DFT results

r²SCAN gives LiZnAsO4·H2O (Pna21) a theoretical bandgap of 4.01 eV.
HSE predicts that KAcPo2 (P-3m1) has a theoretical bandgap of 2.20 eV.
HSE predicts that BaCuSbSe3 (Cmcm) has a theoretical bandgap of 1.15 eV.
r²SCAN gives TaAu4 (I4/m) a theoretical bandgap of 0.00 eV.
r²SCAN predicts that Ba2TiSnO6 (R-3m) has a theoretical bandgap of 2.85 eV.
HSE gives HBO2 (Cmc21) a theoretical bandgap of 8.59 eV.
HSE gives perovskite NdScO3 (remark: 4f levels left out) a theoretical bandgap of 6.15 eV. Experiment gives NdScO3 (Pnma) a band gap of 5.52 eV (film, ellipsometry).
HSE predicts that KAgSe (P4/nmm) has a theoretical bandgap of 1.43 eV.
HSE predicts that MnS2 (Pnnm) has a theoretical bandgap of 0.97 eV. In experiments on MnS2 (Pa-3), the band gap is 2.0 eV (approximate value quoted from Zhou et al.).
DD-r²SCANH with spin-orbit coupling predicts that NaSbP2S6 (P21) has a theoretical bandgap of 3.40 eV.
r²SCAN+rVV10 gives BaSrPb (Pmc21) a theoretical bandgap of 0.40 eV.
GW (G0W0 from r²SCAN) predicts that Ag2GaBSe4 (Pc) has a theoretical bandgap of 2.14 eV.
DD-r²SCANH with spin-orbit coupling gives BiTiSbO6 (P-31c) a theoretical bandgap of 3.29 eV.
vdW-DF3-opt2 predicts that PtSnS (R3) has a theoretical bandgap of 0.69 eV.
r²SCAN predicts that B3 BeS has a theoretical bandgap of 3.62 eV. When BeS (F-43m) is measured, the band gap is 5.5 eV.
HSE predicts that Pb2Th5O12 (I4/mmm) has a theoretical bandgap of 3.52 eV.